Simulation summary

DFT (r2SCAN) gives RhSn (P6/mmm, no. 191) an E_form of -0.5 eV/atom.
DFT (r2SCAN) predicts that Ni7Pt2 (C2/m, no. 12) has an E_form of -0.1 eV/atom.
r2SCAN+rVV10 gives Ta7S12 (P-31m) an E_form of -1.2 eV/atom.
DFT (r2SCAN) predicts that UAl4C4 (I4/m) has an E_form of -0.2 eV/atom.
r2SCAN+rVV10 gives ordered Mg2PI0.5Br0.5 (I-42m, no. 121) an E_form of -0.9 eV/atom.
r2SCAN+rVV10 predicts that siliceous ferrierite (SiO2) (Immm) has an E_form of -3.0 eV/atom. Experimentally, SiO2 (phase not stated) has a formation enthalpy of -910.9 kJ/mol (298.15 K, solid).
DFT (r2SCAN) predicts that iron diarsenide (Pnnm, no. 58) has an E_form of -0.1 eV/atom. Experimentally, it has a formation enthalpy of -86 kJ/mol, or -0.2971 eV/atom (powder, high-temperature calorimetry by Stolyarova).
DFT (r2SCAN) gives NaCaOF (P4/mmm, no. 123) an E_form of -3.0 eV/atom.